Calculated properties

Task: estimate the DFT (PBEsol) result for WFe (space group Cmmm) (+1% uniaxial strain along [001]).
Answer: volume 13.4 Å³/atom

Task: estimate the DFT (PBEsol) result for 2H-CuGaO2 (space group P63/mmc) (-1.5% biaxial strain in the (0001) plane).
Answer: volume 10.7 Å³/atom
Experimentally, unstrained CuGaO2 (R-3m) has a volume of 11.32 Å³/atom (diffraction).

Q: What does LAK give for hexagonal AgBeSb (space group No. 186)?
A: The volume is 21.2 Å³/atom.

Task: estimate the SevenNet-l3i5+D3(BJ) (machine-learned potential) result for monoclinic WMoS2Se2 (space group No. 6) (-1.5% equibiaxial strain in (001)).
Answer: volume 17.9 Å³/atom

Task: estimate the DFT (PBEsol) result for Cs2O6IBr (space group Cm).
Answer: volume 19.6 Å³/atom

Q: What does rigid-ion Morse (force field) give for Ni-diopside (CaNiSi2O6) (-1% uniaxial deformation along [001])?
A: The volume is 11.1 Å³/atom.
As measured, unstrained CaNiSi2O6 (C2/c) has a volume of 10.88 Å³/atom (diffraction).

Task: estimate the rVV10 result for trigonal TaSi2C3 (space group No. 156).
Answer: volume 11.3 Å³/atom

Task: estimate the DFT (PBEsol) result for tetragonal Ga7As6Sb (space group No. 119) (+1.6% equibiaxial strain in (001)).
Answer: volume 23.9 Å³/atom

Task: estimate the rigid-ion Morse (force field) result for orthorhombic TiSn3O8 (space group No. 65).
Answer: volume 11.6 Å³/atom

Q: What does optB88-vdW give for orthorhombic ordered W0.25Mo0.75Se2 (space group No. 25) (-1.5% equibiaxial strain in (010))?
A: The volume is 20.9 Å³/atom.

Task: estimate the PET-OMAD-S (machine-learned potential) result for CdAs2 (space group I4122).
Answer: volume 24.8 Å³/atom

Q: What does PBEsol+U give for trigonal ordered ZnS0.5Se0.5 (space group No. 156)?
A: The volume is 20.0 Å³/atom.

Task: estimate the revPBE result for orthorhombic nickel diantimonide (NiSb2) (space group No. 58).
Answer: volume 22.3 Å³/atom
Experimentally, NiSb2 (Pnnm) has a volume of 20.95 Å³/atom (diffraction).

Q: What does MACE-MPA-0 (machine-learned potential) give for trigonal Ta4NbMoC2N4 (space group No. 156)?
A: The volume is 10.9 Å³/atom.

Q: What does PBE+D3(BJ) give for Mg4H2O5 (space group P-3m1) (+1% uniaxial strain along [1-100])?
A: The volume is 8.7 Å³/atom.

Q: What does DFT (PBEsol) give for Cu2GaAlO4 (space group P-3m1)?
A: The volume is 10.4 Å³/atom.

Q: What does LDA+U give for Si2CO2 (space group I-4m2)?
A: The volume is 10.2 Å³/atom.

Task: estimate the DFT (PBEsol) result for rhombohedral ordered Mg0.5Hg0.5 (space group No. 166).
Answer: volume 21.5 Å³/atom
As measured, Mg0.5Hg0.5 (Pm-3m) has a volume of 20.35 Å³/atom (diffraction).

Q: What does SevenNet-l3i5+D3(BJ) (machine-learned potential) give for rhombohedral LiCa3MgB3N6 (space group No. 166) (+1.2% equibiaxial strain in (0001))?
A: The volume is 11.8 Å³/atom.

Q: What does PET-OMat-S (machine-learned potential) give for monoclinic PbZn2N2 (space group No. 10)?
A: The volume is 15.5 Å³/atom.

Task: estimate the PET-OMat-S (machine-learned potential) result for hcp Ta (space group P63/mmc).
Answer: volume 18.8 Å³/atom
In experiments on Ta (P-421m), the volume is 18.41 Å³/atom (diffraction).

Q: What does PET-OMat-S (machine-learned potential) give for CoNiGeSi (space group P21) (-2.4% uniaxial strain along [100])?
A: The volume is 11.9 Å³/atom.

Q: What does PET-MAD-S 1.6+D3(BJ) (machine-learned potential) give for rhombohedral PbSnPBi (space group No. 160)?
A: The volume is 37.3 Å³/atom.

Task: estimate the SevenNet-0+D3(BJ) (machine-learned potential) result for orthorhombic CdZn3S2Se2 (space group No. 35) (+0.8% equibiaxial strain in (100)).
Answer: volume 22.6 Å³/atom